Simulation summary

| Crystal | Space group | Functional | Remark | Result | experiment |
|---|---|---|---|---|---|
| RuIn3 | P4_2/mnm | r²SCAN | - | BTE-calculated LTC along the a axis at 300 K using r2SCAN 3.99 W/(m·K); b-axis lattice thermal conductivity at 300 K from the Boltzmann transport equation with r2SCAN 3.99 W/(m·K); c-axis κ_lat at 300 K from first-principles Boltzmann transport (r²SCAN) 3.33 W/(m·K); r2SCAN BTE mean free path Λ_50 at 50% thermal conductivity accumulation at 300 K 49.2 nm; average lattice thermal conductivity κ_L at 300 K without isotope scattering (Boltzmann transport equation, r2SCAN) 3.79 W/(m·K); four-phonon contribution to the total scattering rate of heat-carrying phonons at 300 K (BTE, r2SCAN) 7.0 % | thermal conductivity 5.5 W/(m K) (300 K, less the electrons' part, lattice part), thermal conductivity 2 W/(m K) (polycrystal, 290 K, steady state) |
| Cu2CdSnSe2S2 | C2 | r²SCAN | - | BTE-calculated LTC along the a axis at 300 K using r2SCAN 4.13 W/(m·K); b-axis lattice thermal conductivity at 300 K from the Boltzmann transport equation with r2SCAN 4.19 W/(m·K); c-axis κ_lat at 300 K from first-principles Boltzmann transport (r²SCAN) 4.52 W/(m·K); r2SCAN BTE mean free path Λ_50 at 50% thermal conductivity accumulation at 300 K 153.7 nm; average lattice thermal conductivity κ_L at 300 K without isotope scattering (Boltzmann transport equation, r2SCAN) 4.25 W/(m·K); r2SCAN four-phonon scattering fraction for heat-carrying modes at 300 K 18 % | - |
| Cd3O2S | Cc | r²SCAN | - | BTE-calculated LTC along the a axis at 300 K using r2SCAN 3.96 W/(m·K); b-axis lattice thermal conductivity at 300 K from the Boltzmann transport equation with r2SCAN 3.50 W/(m·K); c-axis κ_lat at 300 K from first-principles Boltzmann transport (r²SCAN) 4.02 W/(m·K); r2SCAN BTE mean free path Λ_50 at 50% thermal conductivity accumulation at 300 K 25.8 nm; average lattice thermal conductivity κ_L at 300 K without isotope scattering (Boltzmann transport equation, r2SCAN) 3.87 W/(m·K); four-phonon contribution to the total scattering rate of heat-carrying phonons at 300 K (BTE, r2SCAN) 17.6 % | - |
| LaCuTeSe | P2_1/c | r2SCAN+rVV10 | - | BTE-calculated LTC along the a axis at 300 K using r2SCAN 1.37 W/(m·K); b-axis lattice thermal conductivity at 300 K from the Boltzmann transport equation with r2SCAN 2.42 W/(m·K); c-axis κ_lat at 300 K from first-principles Boltzmann transport (r²SCAN) 1.54 W/(m·K); r2SCAN BTE mean free path Λ_50 at 50% thermal conductivity accumulation at 300 K 32.8 nm; average lattice thermal conductivity κ_L at 300 K without isotope scattering (Boltzmann transport equation, r2SCAN) 1.78 W/(m·K); four-phonon contribution to the total scattering rate of heat-carrying phonons at 300 K (BTE, r2SCAN) 9.5 % | - |
| ordered CaTa0.5Nb0.5O2F | Ima2 | r²SCAN | - | BTE-calculated LTC along the a axis at 300 K using r2SCAN 18.37 W/(m·K); b-axis lattice thermal conductivity at 300 K from the Boltzmann transport equation with r2SCAN 3.71 W/(m·K); c-axis κ_lat at 300 K from first-principles Boltzmann transport (r²SCAN) 16.36 W/(m·K); r2SCAN BTE mean free path Λ_50 at 50% thermal conductivity accumulation at 300 K 46.8 nm; average lattice thermal conductivity κ_L at 300 K without isotope scattering (Boltzmann transport equation, r2SCAN) 12.89 W/(m·K); four-phonon contribution to the total scattering rate of heat-carrying phonons at 300 K (BTE, r2SCAN) 7.1 % | - |
| Sr4Dy4AgCu2AuTe6Se6 | Pm | r2SCAN+rVV10 | - | BTE-calculated LTC along the a axis at 300 K using r2SCAN 0.38 W/(m·K); b-axis lattice thermal conductivity at 300 K from the Boltzmann transport equation with r2SCAN 0.79 W/(m·K); c-axis κ_lat at 300 K from first-principles Boltzmann transport (r²SCAN) 0.59 W/(m·K); r2SCAN BTE mean free path Λ_50 at 50% thermal conductivity accumulation at 300 K 20.4 nm; average lattice thermal conductivity κ_L at 300 K without isotope scattering (Boltzmann transport equation, r2SCAN) 0.59 W/(m·K); four-phonon contribution to the total scattering rate of heat-carrying phonons at 300 K (BTE, r2SCAN) 18.0 % | - |
| GeTe2 | Fdd2 | r²SCAN | - | BTE-calculated LTC along the a axis at 300 K using r2SCAN 0.27 W/(m·K); b-axis lattice thermal conductivity at 300 K from the Boltzmann transport equation with r2SCAN 0.24 W/(m·K); c-axis κ_lat at 300 K from first-principles Boltzmann transport (r²SCAN) 0.13 W/(m·K); r2SCAN BTE mean free path Λ_50 at 50% thermal conductivity accumulation at 300 K 1.9 nm; average lattice thermal conductivity κ_L at 300 K without isotope scattering (Boltzmann transport equation, r2SCAN) 0.21 W/(m·K); four-phonon contribution to the total scattering rate of heat-carrying phonons at 300 K (BTE, r2SCAN) 22.7 % | - |
| ordered Hg0.5Zn0.5Se | P3_221 | r2SCAN+rVV10 | - | BTE-calculated LTC along the a axis at 300 K using r2SCAN 1.57 W/(m·K); b-axis lattice thermal conductivity at 300 K from the Boltzmann transport equation with r2SCAN 1.57 W/(m·K); c-axis κ_lat at 300 K from first-principles Boltzmann transport (r²SCAN) 1.13 W/(m·K); r2SCAN BTE mean free path Λ_50 at 50% thermal conductivity accumulation at 300 K 40.4 nm; average lattice thermal conductivity κ_L at 300 K without isotope scattering (Boltzmann transport equation, r2SCAN) 1.43 W/(m·K); four-phonon contribution to the total scattering rate of heat-carrying phonons at 300 K (BTE, r2SCAN) 13.1 % | - |
| MnAlSi | I4mm | r²SCAN | - | BTE-calculated LTC along the a axis at 300 K using r2SCAN 37.38 W/(m·K); b-axis lattice thermal conductivity at 300 K from the Boltzmann transport equation with r2SCAN 37.38 W/(m·K); c-axis κ_lat at 300 K from first-principles Boltzmann transport (r²SCAN) 32.17 W/(m·K); r2SCAN BTE mean free path Λ_50 at 50% thermal conductivity accumulation at 300 K 29.5 nm; average lattice thermal conductivity κ_L at 300 K without isotope scattering (Boltzmann transport equation, r2SCAN) 36.08 W/(m·K); four-phonon contribution to the total scattering rate of heat-carrying phonons at 300 K (BTE, r2SCAN) 5.0 % | - |
| ZnGa2GeN4 | Pc | r²SCAN | - | BTE-calculated LTC along the a axis at 300 K using r2SCAN 88.29 W/(m·K); b-axis lattice thermal conductivity at 300 K from the Boltzmann transport equation with r2SCAN 86.85 W/(m·K); c-axis κ_lat at 300 K from first-principles Boltzmann transport (r²SCAN) 97.28 W/(m·K); r2SCAN BTE mean free path Λ_50 at 50% thermal conductivity accumulation at 300 K 582.3 nm; average lattice thermal conductivity κ_L at 300 K without isotope scattering (Boltzmann transport equation, r2SCAN) 98.85 W/(m·K); four-phonon contribution to the total scattering rate of heat-carrying phonons at 300 K (BTE, r2SCAN) 3.6 % | - |
| ordered CdTe0.8S0.2 | R3m | r2SCAN+rVV10 | - | BTE-calculated LTC along the a axis at 300 K using r2SCAN 3.23 W/(m·K); b-axis lattice thermal conductivity at 300 K from the Boltzmann transport equation with r2SCAN 3.23 W/(m·K); c-axis κ_lat at 300 K from first-principles Boltzmann transport (r²SCAN) 2.91 W/(m·K); r2SCAN BTE mean free path Λ_50 at 50% thermal conductivity accumulation at 300 K 109.4 nm; average lattice thermal conductivity κ_L at 300 K without isotope scattering (Boltzmann transport equation, r2SCAN) 3.16 W/(m·K); four-phonon contribution to the total scattering rate of heat-carrying phonons at 300 K (BTE, r2SCAN) 33.6 % | - |
| ordered Ge1.5Si0.5Te3 | P1 | r2SCAN+rVV10 | - | BTE-calculated LTC along the a axis at 300 K using r2SCAN 0.73 W/(m·K); b-axis lattice thermal conductivity at 300 K from the Boltzmann transport equation with r2SCAN 0.85 W/(m·K); c-axis κ_lat at 300 K from first-principles Boltzmann transport (r²SCAN) 0.51 W/(m·K); r2SCAN BTE mean free path Λ_50 at 50% thermal conductivity accumulation at 300 K 36.6 nm; average lattice thermal conductivity κ_L at 300 K without isotope scattering (Boltzmann transport equation, r2SCAN) 0.64 W/(m·K); four-phonon contribution to the total scattering rate of heat-carrying phonons at 300 K (BTE, r2SCAN) 11.0 % | - |
| LuGaO3 | P6_3cm | r²SCAN | - | BTE-calculated LTC along the a axis at 300 K using r2SCAN 14.30 W/(m·K); b-axis lattice thermal conductivity at 300 K from the Boltzmann transport equation with r2SCAN 14.30 W/(m·K); c-axis κ_lat at 300 K from first-principles Boltzmann transport (r²SCAN) 17.30 W/(m·K); r2SCAN BTE mean free path Λ_50 at 50% thermal conductivity accumulation at 300 K 141.4 nm; average lattice thermal conductivity κ_L at 300 K without isotope scattering (Boltzmann transport equation, r2SCAN) 15.33 W/(m·K); four-phonon contribution to the total scattering rate of heat-carrying phonons at 300 K (BTE, r2SCAN) 3.2 % | - |
| Sn2GeTe3 | P31 | r²SCAN | - | BTE-calculated LTC along the a axis at 300 K using r2SCAN 1.30 W/(m·K); b-axis lattice thermal conductivity at 300 K from the Boltzmann transport equation with r2SCAN 1.30 W/(m·K); c-axis κ_lat at 300 K from first-principles Boltzmann transport (r²SCAN) 0.83 W/(m·K); r2SCAN BTE mean free path Λ_50 at 50% thermal conductivity accumulation at 300 K 15.1 nm; average lattice thermal conductivity κ_L at 300 K without isotope scattering (Boltzmann transport equation, r2SCAN) 1.15 W/(m·K); four-phonon contribution to the total scattering rate of heat-carrying phonons at 300 K (BTE, r2SCAN) 11.7 % | - |
| monoclinic LaTaO4 | P21/c | r²SCAN | - | BTE-calculated LTC along the a axis at 300 K using r2SCAN 1.82 W/(m·K); b-axis lattice thermal conductivity at 300 K from the Boltzmann transport equation with r2SCAN 2.44 W/(m·K); c-axis κ_lat at 300 K from first-principles Boltzmann transport (r²SCAN) 4.19 W/(m·K); r2SCAN BTE mean free path Λ_50 at 50% thermal conductivity accumulation at 300 K 8.5 nm; average lattice thermal conductivity κ_L at 300 K without isotope scattering (Boltzmann transport equation, r2SCAN) 2.79 W/(m·K); four-phonon contribution to the total scattering rate of heat-carrying phonons at 300 K (BTE, r2SCAN) 8.4 % | - |
| ordered Ga0.5Al0.5Sb | R3m | r2SCAN+rVV10 | - | BTE-calculated LTC along the a axis at 300 K using r2SCAN 41.33 W/(m·K); b-axis lattice thermal conductivity at 300 K from the Boltzmann transport equation with r2SCAN 41.33 W/(m·K); c-axis κ_lat at 300 K from first-principles Boltzmann transport (r²SCAN) 38.05 W/(m·K); r2SCAN BTE mean free path Λ_50 at 50% thermal conductivity accumulation at 300 K 825.6 nm; average lattice thermal conductivity κ_L at 300 K without isotope scattering (Boltzmann transport equation, r2SCAN) 41.11 W/(m·K); four-phonon contribution to the total scattering rate of heat-carrying phonons at 300 K (BTE, r2SCAN) 18.9 % | - |
| Ga2MoO6 | P4_2/mnm | r²SCAN | - | BTE-calculated LTC along the a axis at 300 K using r2SCAN 5.03 W/(m·K); b-axis lattice thermal conductivity at 300 K from the Boltzmann transport equation with r2SCAN 5.03 W/(m·K); c-axis κ_lat at 300 K from first-principles Boltzmann transport (r²SCAN) 4.23 W/(m·K); r2SCAN BTE mean free path Λ_50 at 50% thermal conductivity accumulation at 300 K 6.4 nm; average lattice thermal conductivity κ_L at 300 K without isotope scattering (Boltzmann transport equation, r2SCAN) 4.79 W/(m·K); four-phonon contribution to the total scattering rate of heat-carrying phonons at 300 K (BTE, r2SCAN) 9.7 % | - |
| CsMgH3 | P6_3/mmc | r²SCAN | - | BTE-calculated LTC along the a axis at 300 K using r2SCAN 3.16 W/(m·K); b-axis lattice thermal conductivity at 300 K from the Boltzmann transport equation with r2SCAN 3.16 W/(m·K); c-axis κ_lat at 300 K from first-principles Boltzmann transport (r²SCAN) 2.65 W/(m·K); r2SCAN BTE mean free path Λ_50 at 50% thermal conductivity accumulation at 300 K 56.2 nm; average lattice thermal conductivity κ_L at 300 K without isotope scattering (Boltzmann transport equation, r2SCAN) 3.05 W/(m·K); four-phonon contribution to the total scattering rate of heat-carrying phonons at 300 K (BTE, r2SCAN) 12.0 % | - |
| arsenopyrite-type OsAsS | - | r2SCAN+rVV10 | - | BTE-calculated LTC along the a axis at 300 K using r2SCAN 30.84 W/(m·K); b-axis lattice thermal conductivity at 300 K from the Boltzmann transport equation with r2SCAN 33.01 W/(m·K); c-axis κ_lat at 300 K from first-principles Boltzmann transport (r²SCAN) 35.66 W/(m·K); r2SCAN BTE mean free path Λ_50 at 50% thermal conductivity accumulation at 300 K 159.3 nm; average lattice thermal conductivity κ_L at 300 K without isotope scattering (Boltzmann transport equation, r2SCAN) 33.51 W/(m·K); four-phonon contribution to the total scattering rate of heat-carrying phonons at 300 K (BTE, r2SCAN) 1.6 % | - |
| Mg6As3P | P42/nmc | r2SCAN+rVV10 | - | BTE-calculated LTC along the a axis at 300 K using r2SCAN 3.47 W/(m·K); b-axis lattice thermal conductivity at 300 K from the Boltzmann transport equation with r2SCAN 3.47 W/(m·K); c-axis κ_lat at 300 K from first-principles Boltzmann transport (r²SCAN) 3.65 W/(m·K); r2SCAN BTE mean free path Λ_50 at 50% thermal conductivity accumulation at 300 K 70.4 nm; average lattice thermal conductivity κ_L at 300 K without isotope scattering (Boltzmann transport equation, r2SCAN) 3.55 W/(m·K); four-phonon contribution to the total scattering rate of heat-carrying phonons at 300 K (BTE, r2SCAN) 5.0 % | - |
| Bi6TeO12 | P-1 | r²SCAN | - | BTE-calculated LTC along the a axis at 300 K using r2SCAN 1.10 W/(m·K); b-axis lattice thermal conductivity at 300 K from the Boltzmann transport equation with r2SCAN 1.36 W/(m·K); c-axis κ_lat at 300 K from first-principles Boltzmann transport (r²SCAN) 1.22 W/(m·K); r2SCAN BTE mean free path Λ_50 at 50% thermal conductivity accumulation at 300 K 8.5 nm; average lattice thermal conductivity κ_L at 300 K without isotope scattering (Boltzmann transport equation, r2SCAN) 1.26 W/(m·K); four-phonon contribution to the total scattering rate of heat-carrying phonons at 300 K (BTE, r2SCAN) 14.0 % | - |
| chalcopyrite CuGaS2 | - | r²SCAN | - | BTE-calculated LTC along the a axis at 300 K using r2SCAN 10.58 W/(m·K); b-axis lattice thermal conductivity at 300 K from the Boltzmann transport equation with r2SCAN 10.58 W/(m·K); c-axis κ_lat at 300 K from first-principles Boltzmann transport (r²SCAN) 12.04 W/(m·K); r2SCAN BTE mean free path Λ_50 at 50% thermal conductivity accumulation at 300 K 217.7 nm; average lattice thermal conductivity κ_L at 300 K without isotope scattering (Boltzmann transport equation, r2SCAN) 11.14 W/(m·K); four-phonon contribution to the total scattering rate of heat-carrying phonons at 300 K (BTE, r2SCAN) 13.7 % | thermal conductivity 9.3 W/(m K) (295 K) |
| BaCu2SnSe4 | Ama2 | r2SCAN+rVV10 | - | BTE-calculated LTC along the a axis at 300 K using r2SCAN 1.34 W/(m·K); b-axis lattice thermal conductivity at 300 K from the Boltzmann transport equation with r2SCAN 1.08 W/(m·K); c-axis κ_lat at 300 K from first-principles Boltzmann transport (r²SCAN) 1.55 W/(m·K); r2SCAN BTE mean free path Λ_50 at 50% thermal conductivity accumulation at 300 K 41.2 nm; average lattice thermal conductivity κ_L at 300 K without isotope scattering (Boltzmann transport equation, r2SCAN) 1.33 W/(m·K); four-phonon contribution to the total scattering rate of heat-carrying phonons at 300 K (BTE, r2SCAN) 7.6 % | - |
| Bi6IrO12 | R-3 | r²SCAN | without scattering by spins | BTE-calculated LTC along the a axis at 300 K using r2SCAN 1.59 W/(m·K); b-axis lattice thermal conductivity at 300 K from the Boltzmann transport equation with r2SCAN 1.59 W/(m·K); c-axis κ_lat at 300 K from first-principles Boltzmann transport (r²SCAN) 2.25 W/(m·K); average lattice thermal conductivity κ_L at 300 K without isotope scattering (Boltzmann transport equation, r2SCAN) 1.81 W/(m·K); largest principal value of the r2SCAN BTE lattice thermal conductivity tensor at 300 K 2.25 W/(m·K) | - |
| KNa3InGa3BiSb15 | Pm | r2SCAN+rVV10 | - | BTE-calculated LTC along the a axis at 300 K using r2SCAN 0.36 W/(m·K); b-axis lattice thermal conductivity at 300 K from the Boltzmann transport equation with r2SCAN 1.34 W/(m·K); r2SCAN BTE mean free path Λ_50 at 50% thermal conductivity accumulation at 300 K 10.6 nm; average lattice thermal conductivity κ_L at 300 K without isotope scattering (Boltzmann transport equation, r2SCAN) 0.69 W/(m·K); four-phonon contribution to the total scattering rate of heat-carrying phonons at 300 K (BTE, r2SCAN) 18.0 %; largest principal value of the r2SCAN BTE lattice thermal conductivity tensor at 300 K 1.34 W/(m·K) | - |
| LaBi3Ge3Se3S9 | Cc | r²SCAN | - | BTE-calculated LTC along the a axis at 300 K using r2SCAN 0.33 W/(m·K); b-axis lattice thermal conductivity at 300 K from the Boltzmann transport equation with r2SCAN 0.41 W/(m·K); c-axis κ_lat at 300 K from first-principles Boltzmann transport (r²SCAN) 0.38 W/(m·K); r2SCAN BTE mean free path Λ_50 at 50% thermal conductivity accumulation at 300 K 16.5 nm; average lattice thermal conductivity κ_L at 300 K without isotope scattering (Boltzmann transport equation, r2SCAN) 0.37 W/(m·K); four-phonon contribution to the total scattering rate of heat-carrying phonons at 300 K (BTE, r2SCAN) 14.5 % | - |
| ordered MgHg0.25Cd0.75ZnAs2 | C2/c | r²SCAN | - | BTE-calculated LTC along the a axis at 300 K using r2SCAN 0.54 W/(m·K); b-axis lattice thermal conductivity at 300 K from the Boltzmann transport equation with r2SCAN 0.55 W/(m·K); c-axis κ_lat at 300 K from first-principles Boltzmann transport (r²SCAN) 0.46 W/(m·K); r2SCAN BTE mean free path Λ_50 at 50% thermal conductivity accumulation at 300 K 30.3 nm; average lattice thermal conductivity κ_L at 300 K without isotope scattering (Boltzmann transport equation, r2SCAN) 0.52 W/(m·K); four-phonon contribution to the total scattering rate of heat-carrying phonons at 300 K (BTE, r2SCAN) 16.8 % | - |
| ZnCoS2 | P-4m2 | r2SCAN+rVV10 | without scattering by spins | BTE-calculated LTC along the a axis at 300 K using r2SCAN 37.13 W/(m·K); b-axis lattice thermal conductivity at 300 K from the Boltzmann transport equation with r2SCAN 37.13 W/(m·K); c-axis κ_lat at 300 K from first-principles Boltzmann transport (r²SCAN) 32.87 W/(m·K); average lattice thermal conductivity κ_L at 300 K without isotope scattering (Boltzmann transport equation, r2SCAN) 38.58 W/(m·K); largest principal value of the r2SCAN BTE lattice thermal conductivity tensor at 300 K 37.13 W/(m·K) | - |
| LaCo4Sn3Sb9 | P1 | r2SCAN+rVV10 | - | BTE-calculated LTC along the a axis at 300 K using r2SCAN 4.19 W/(m·K); b-axis lattice thermal conductivity at 300 K from the Boltzmann transport equation with r2SCAN 4.19 W/(m·K); c-axis κ_lat at 300 K from first-principles Boltzmann transport (r²SCAN) 4.16 W/(m·K); r2SCAN BTE mean free path Λ_50 at 50% thermal conductivity accumulation at 300 K 55.7 nm; average lattice thermal conductivity κ_L at 300 K without isotope scattering (Boltzmann transport equation, r2SCAN) 4.21 W/(m·K); four-phonon contribution to the total scattering rate of heat-carrying phonons at 300 K (BTE, r2SCAN) 5.7 % | - |
| Sc2TeS2 | Immm | r2SCAN+rVV10 | - | BTE-calculated LTC along the a axis at 300 K using r2SCAN 7.38 W/(m·K); b-axis lattice thermal conductivity at 300 K from the Boltzmann transport equation with r2SCAN 8.01 W/(m·K); c-axis κ_lat at 300 K from first-principles Boltzmann transport (r²SCAN) 4.66 W/(m·K); r2SCAN BTE mean free path Λ_50 at 50% thermal conductivity accumulation at 300 K 24.1 nm; average lattice thermal conductivity κ_L at 300 K without isotope scattering (Boltzmann transport equation, r2SCAN) 6.76 W/(m·K); r2SCAN+rVV10 four-phonon scattering fraction for heat-carrying modes at 300 K 19 % | - |
| Au7InGa3Rh3O14 | R3 | r²SCAN | - | BTE-calculated LTC along the a axis at 300 K using r2SCAN 12.20 W/(m·K); b-axis lattice thermal conductivity at 300 K from the Boltzmann transport equation with r2SCAN 12.20 W/(m·K); c-axis κ_lat at 300 K from first-principles Boltzmann transport (r²SCAN) 19.77 W/(m·K); r2SCAN BTE mean free path Λ_50 at 50% thermal conductivity accumulation at 300 K 135.6 nm; average lattice thermal conductivity κ_L at 300 K without isotope scattering (Boltzmann transport equation, r2SCAN) 14.75 W/(m·K); four-phonon contribution to the total scattering rate of heat-carrying phonons at 300 K (BTE, r2SCAN) 16.5 % | - |
| Cu2CdSiTeSe3 | Cm | r²SCAN | - | BTE-calculated LTC along the a axis at 300 K using r2SCAN 3.31 W/(m·K); b-axis lattice thermal conductivity at 300 K from the Boltzmann transport equation with r2SCAN 3.44 W/(m·K); c-axis κ_lat at 300 K from first-principles Boltzmann transport (r²SCAN) 2.97 W/(m·K); r2SCAN BTE mean free path Λ_50 at 50% thermal conductivity accumulation at 300 K 147.8 nm; average lattice thermal conductivity κ_L at 300 K without isotope scattering (Boltzmann transport equation, r2SCAN) 3.26 W/(m·K); four-phonon contribution to the total scattering rate of heat-carrying phonons at 300 K (BTE, r2SCAN) 14.4 % | - |